{"formula": "CrBiO₃", "sg": "Pnma, no. 62", "xc": "r²SCAN+U", "volume [Å³/atom]": 12, "experiment": "CrBiO3 (C2/c): volume = 11.77 Å³/atom (50 K, diffraction)"}
{"formula": "Rh₃CsSe₅", "sg": "C2/m, no. 12", "xc": "r²SCAN+rVV10", "density [g/cm³]": 6.93, "energy above competing phases [meV/atom]": -5, "cohesive energy [eV/atom]": 4.21}
{"formula": "NbCuLiBr₇", "sg": "C2, no. 5", "xc": "HSE06", "theoretical least direct gap [eV]": 1.04}
{"formula": "Pb₃Sr", "sg": "I4/mmm, no. 139", "xc": "LDA", "energy of formation [eV/atom]": -0.4}
{"formula": "V₂ClF₃", "sg": "R3̄m, no. 166", "xc": "r2SCAN", "energy of formation [eV/atom]": -2.6}
{"formula": "NaAgO2", "sg": "C2/c", "xc": "r2SCAN", "density [g/cm³]": 5.44, "energy above competing phases [meV/atom]": 60}
{"formula": "GaTlNa₂Se₄", "sg": "I4̄, no. 82", "xc": "r²SCAN+rVV10", "volume [Å³/atom]": 28}
{"formula": "α-PdCl2", "sg": "Pnnm", "xc": "HSE06+D3", "volume [Å³/atom]": 23, "experiment": "volume = 23.33 Å³/atom (diffraction)"}
{"formula": "NbY₂NaO₆", "sg": "P2₁/c, no. 14", "xc": "HSE06", "theoretical least direct gap [eV]": 5.32}
{"formula": "AlMgLa(100)", "sg": "Pnma, no. 62", "xc": "r2SCAN", "surface energy [J/m2]": 1.0}
{"formula": "Cs3Ba6Ge2Cl7", "sg": "P-31m", "xc": "r2SCAN", "energy of formation [eV/atom]": -1.9}
{"formula": "CuNi3O4", "sg": "Pm-3m", "xc": "r²SCAN+U", "density [g/cm³]": 6.88, "energy above competing phases [meV/atom]": 46, "states at Fermi level [per eV per atom]": 0.18}
{"formula": "MnSeO₄", "sg": "Cmcm, no. 63", "xc": "r2SCAN", "volume [Å³/atom]": 13, "experiment": "MnSeO4 (Pnma): volume = 13.39 Å³/atom (diffraction)"}
{"formula": "Ag₄SiSe₄", "sg": "P4̄3m, no. 215", "xc": "r2SCAN", "density [g/cm³]": 6.12, "cohesive energy [eV/atom]": 3.08, "states at Fermi level [per eV per atom]": 0.167}
{"formula": "As₈S₉Cl₂", "sg": "Cm, no. 8", "xc": "r²SCAN+D4", "net moment [μB/atom]": 0.0}
{"formula": "PrSb₂O₄I", "sg": "P4/mmm, no. 123", "xc": "PBE", "energy of formation [eV/atom]": -1.8}
{"formula": "SiHF₃", "sg": "R3m, no. 160", "xc": "HSE06", "theoretical band gap [eV]": 10.4}
{"formula": "Co₂Na₇RbO₆", "sg": "C2/m, no. 12", "xc": "r2SCAN", "net moment [μB/atom]": 0.0}
{"formula": "Na3RhF6", "sg": "P21/c", "xc": "PBEsol", "net moment [μB/atom]": 0.0}
{"formula": "TmLiS₂", "sg": "R3̄m, no. 166", "xc": "PBE", "shear modulus [GPa]": 30, "Young's modulus [GPa]": 76}
{"formula": "Hf2CuAl3", "sg": "R-3m", "xc": "r2SCAN", "density [g/cm³]": 8.46, "energy above competing phases [meV/atom]": -44, "cohesive energy [eV/atom]": 5.07, "states at Fermi level [per eV per atom]": 0.58}
{"formula": "Mn₂LaAsF₄", "sg": "P3m1, no. 156", "xc": "r²SCAN+U", "energy of formation [eV/atom]": -2.7}
{"formula": "MnCoRuP", "sg": "P4/nmm", "case": "double counting: fixed, kelvin: 600", "xc": "PBEsol+DMFT at 600 K with a fixed double counting", "magnetic ions' share of the states at the poorer edge of the gap by DMFT, taken as 0 if there is no gap or a wide band sets it [%]": 0.0}
{"formula": "Fe₅CoO₈", "sg": "C2/m, no. 12", "xc": "r²SCAN+U", "density [g/cm³]": 5.19, "energy above competing phases [meV/atom]": -1}